First-principles data

C10H14B2Cl4CuN2O4 (P-1)
functional: r2SCAN+rVV10
V/N: 10.6 Å³ per atom

AgRhS2 (P3m1)
functional: r2SCAN meta-GGA
V/N: 18.1 Å³ per atom

CsHgScCl6 (P312)
functional: r2SCAN+rVV10
V/N: 33.2 Å³ per atom

CsBaB3O6 (P321)
functional: r2SCAN meta-GGA
V/N: 15.5 Å³ per atom

BaAu2SnSe3S (P1)
functional: r2SCAN+rVV10
V/N: 28.1 Å³ per atom

NaCa2AcS4 (P2/m)
functional: r2SCAN+rVV10
V/N: 24.8 Å³ per atom

Y2Rh5AlB2 (P4/mbm)
functional: r2SCAN meta-GGA
V/N: 14.1 Å³ per atom

CaRh3GaGe (P-6m2)
functional: r2SCAN meta-GGA
V/N: 17.1 Å³ per atom

Ti3Mn (Cmcm)
functional: r2SCAN meta-GGA
V/N: 16.5 Å³ per atom

La2RhIn6Sn2 (P4/mmm)
functional: r2SCAN meta-GGA
V/N: 25.4 Å³ per atom

ErCu(TeO3)2Cl (P21/c)
functional: r2SCAN meta-GGA
V/N: 16.3 Å³ per atom
measured: volume = 16.42 Å³/atom (293 K, diffraction)

Na2TlMnI6 (R3)
functional: r2SCAN+U+rVV10
V/N: 36.6 Å³ per atom

Ca2Mg2In2N (I41/amd)
functional: r2SCAN meta-GGA
V/N: 21.4 Å³ per atom

ScZrCS (P-6m2)
functional: r2SCAN meta-GGA
V/N: 15.4 Å³ per atom

CaIn2F6 (C2/c)
functional: r2SCAN meta-GGA
V/N: 14.2 Å³ per atom

NpOF4 (I4/m)
functional: r2SCAN+rVV10
V/N: 14.4 Å³ per atom

Zr2Ni3Ir3 (Pmmm)
functional: r2SCAN meta-GGA
V/N: 14.3 Å³ per atom

BaNiN (P42/mmc)
functional: r2SCAN meta-GGA
V/N: 18.6 Å³ per atom
measured: BaNiN (Pnma): volume = 19.89 Å³/atom (diffraction)

BaLaCoO4 (Cm)
functional: r2SCAN+U
V/N: 14.1 Å³ per atom

PdSc2NpO8 (Cmmm)
functional: r2SCAN meta-GGA
V/N: 12.3 Å³ per atom

MgAg6Zn (P-6m2)
functional: r2SCAN meta-GGA
V/N: 16.9 Å³ per atom

Pr5Sn4 (Pnma)
functional: r2SCAN meta-GGA
V/N: 32.1 Å³ per atom

ErRh3B (Pm-3m)
functional: r2SCAN meta-GGA
V/N: 14.3 Å³ per atom
measured: volume = 14.34 Å³/atom (diffraction)

La4PdN (C2/c)
functional: r2SCAN meta-GGA
V/N: 27.6 Å³ per atom

Ti5PtZn2 (I4/mmm)
functional: r2SCAN meta-GGA
V/N: 15.8 Å³ per atom

Zr3Ga2 (P4/mbm)
functional: r2SCAN meta-GGA
V/N: 20.0 Å³ per atom
measured: volume = 19.94 Å³/atom (diffraction)

CsRbZnBr4 (P21/m)
functional: r2SCAN+rVV10
V/N: 35.1 Å³ per atom

Cs2PbIBrCl2 (I4mm)
functional: r2SCAN+rVV10
V/N: 41.6 Å³ per atom

Sc3Pd2Si3 (Cmcm)
functional: r2SCAN meta-GGA
V/N: 17.0 Å³ per atom

GdAsS (Pnma)
functional: r2SCAN meta-GGA
V/N: 21.4 Å³ per atom

Hf2Pt3Ag (P4mm)
functional: r2SCAN meta-GGA
V/N: 17.4 Å³ per atom

ScFe2NiC (P4/mmm)
functional: r2SCAN meta-GGA
V/N: 11.8 Å³ per atom